First-principles data

| Compound | Space group | System | Theory | Remark | Result | measured |
|---|---|---|---|---|---|---|
| tetragonal Al2AsSb | P-4m2, No. 115 | -0.5% strain applied along the [110] axis | PBEsol | - | calculated minimum vertical band gap 0.613 eV | - |
| cubic Ba2ScAuO6 (barium scandium gold oxide) | Fm-3m, No. 225 | - | r²SCAN+D3(BJ) | - | lowest zone-centre optic mode frequency (negative when imaginary) 122.7 1/cm; average high-frequency dielectric constant 5.887; directionally averaged long-wavelength refractive index 2.426; optical anisotropy Δn (ne − no) 0.000 | - |
| monoclinic Cs2TlInBr4 (cesium thallium indium bromide) | P2/m, No. 10 | - | PBEsol | - | me* 0.44 m₀ | - |
| K2PtS2 | Immm | - | LAK | - | volume per atom 24.5 Å3/atom | volume 23.82 Å³/atom (diffraction) |
| tetragonal Sr5Mg intermetallic | P4/mmm, No. 123 | - | PBEsol | without LO-TO splitting | highest optical phonon frequency at Γ 167 1/cm | - |
| orthorhombic Cd5S4Se | Imm2, No. 44 | - | PET-OMat-S (machine-learned potential) | - | ΔEf -0.64 eV atom⁻¹ | - |
| tetragonal Al6P2As3Sb | P-4m2, No. 115 | - | LDA | without LO-TO splitting | highest optical phonon frequency at Γ 441 1/cm | - |
| orthorhombic Y2RuSi (yttrium ruthenium silicide) | Amm2, No. 38 | - | r²SCAN+rVV10 | - | volume per atom 21.7 Å3/atom | - |
| cubic KBaP (potassium barium phosphide) | F-43m, No. 216 | - | r²SCAN+D3(BJ) | - | average high-frequency dielectric constant 5.450; directionally averaged long-wavelength refractive index 2.335; optical anisotropy Δn (ne − no) 0.000 | - |
| orthorhombic IrAlS (iridium aluminum sulfide) | Pmn2_1, No. 31 | - | PBEsol | doubtful | average high-frequency dielectric constant 18.03; directionally averaged lattice thermal conductivity κL at 300 K 23.32 W/(m K); mean phonon thermal conductivity κph at 300 K, excluding phonon-isotope scattering 23.61 W/(m K); directionally averaged long-wavelength refractive index 4.247 | - |
| cubic BaCaZnIn intermetallic | F-43m, No. 216 | - | HSE06 | doubtful: it includes the strain energy of another functional's geometry | ΔEf -0.31 eV atom⁻¹ | - |
| orthorhombic Ag3CuPd2Sn2 intermetallic | Amm2, No. 38 | - | HSE06 | - | calculated band gap 0.00 eV | - |
| hexagonal Ta2NbSn3Se6 (tantalum niobium tin selenide) | P-62m, No. 189 | - | LAK | doubtful: the k-mesh, or the interpolation on it, may be too coarse | mean density of states in a window of roughly ±0.4 eV centred on EF 0.385 states/eV per atom | - |
| monoclinic Gd2Si2O7 | C2/m, No. 12 | - | HSE06 | - | volume per atom 13.5 Å3/atom | Gd2Si2O7 (P-1): volume 12.29 Å³/atom (diffraction) |
| rhombohedral Sc2TeS | R3m, No. 160 | - | LDA | - | ΔEf -1.74 eV atom⁻¹ | - |
| hexagonal NaGaGe (sodium gallium germanide) | P6_3/mmc, No. 194 | - | TASK | - | directionally averaged hole effective mass (harmonic mean) 0.114 m₀ | - |
| dolomite (CaMgC2O6) | - | - | AFQMC | - | cohesive energy (E_coh) 5.840 eV atom⁻¹ | - |
| tetragonal Ba2SrCaSb2 (barium strontium calcium antimonide) | P-4m2, No. 115 | - | optB88-vdW | - | volume per atom 39.6 Å3/atom | - |
| La5LuIn2N2 | I4/mmm | - | PBEsol | - | elastic constant C33 142.3 GPa; elastic constant C44 47.73 GPa; Poisson's ratio νH in the Hill approximation 0.242; vL (polycrystal) 4.289 km s⁻¹; isotropic aggregate VS 2.503 km s⁻¹; ΘD (elastic) 282.7 K | - |
| TiO2-II | - | uniaxial strain ∥ [010]: +2.4%, transverse dimensions constant | PBEsol | - | lowest zone-centre optic mode frequency (negative when imaginary) 133.2 1/cm; average high-frequency dielectric constant 7.375; directionally averaged long-wavelength refractive index 2.716 | unstrained TiO2 (phase not stated): refractive index 2.6 (at 1060 nm, 298 K); unstrained TiO2 (rutile, P42/mnm): electronic permittivity 7 (single crystal, direction not clearly stated) |
| hexagonal HfTiNi6 intermetallic | P-6m2, No. 187 | - | PBEsol | - | bulk modulus 208 GPa | - |
| KSbTe2 | P4mm | - | HSE06 | - | volume per atom 39.5 Å3/atom | - |
| tetragonal SrMgPdGe2 (strontium magnesium palladium germanide) | I-4m2, No. 119 | - | BLYP | - | volume per atom 22.6 Å3/atom | - |
| tetragonal Ag2CdZrS4 (silver cadmium zirconium sulfide) | I-42m, No. 121 | - | r2SCAN | - | volume per atom 24.6 Å3/atom | - |
| trigonal CdZn3O4 (cadmium zinc oxide) | P3m1, No. 156 | - | AM05 | - | calculated minimum vertical band gap 0.194 eV | CdZn3O4 (alloy, P63mc): band gap 2.46 eV (film, near-band-edge luminescence) |
| triclinic NaLiNi2O4 (sodium lithium nickel oxide) | P-1, No. 2 | - | LDA+U+SOC | - | largest local spin magnetic moment μ_spin 1.013 μ_B; maximum absolute m_orb over all atomic sites 0.110 μ_B | - |
| YTeH | C2/m | - | r²SCAN+rVV10 | without LO-TO splitting | highest optical phonon frequency at Γ 4369 1/cm | - |
| Na2TiCl6 | P-3m1 | - | LDA | doubtful | me* 1.41 m₀ | - |
| Zn4InGaO7 | P63/mmc | +3% uniaxial strain along [1-100] | r2SCAN | - | lattice parameter along the a axis 3.343 Å; lattice parameter c 32.58 Å; ρ_calc 6.009 g/cm^3; average nearest-neighbor distance 1.969 Å; distance from zinc to the closest atom in its first coordination shell 1.956 Å; maximum first-shell Zn–neighbour separation r_max 2.004 Å | unstrained Zn4InGaO7 ((1,4)-type, P63/mmc): a = 3.284, c = 32.89 Å |
| trigonal Sc3C2 (scandium carbide) | P-3m1, No. 164 | under an applied pressure of 5 GPa | MACE-MPA-0 (machine-learned potential) | without LO-TO splitting | highest optical phonon frequency at Γ 552 1/cm | - |
| triclinic RbScGeBr5Cl | P1, No. 1 | - | PBEsol | doubtful | directionally averaged hole effective mass (harmonic mean) 5.679 m₀ | - |
| tetragonal SrS2 (strontium sulfide) | I4/mcm, No. 140 | under an applied pressure of 3 GPa | HSE12 | - | volume per atom 22.7 Å3/atom | - |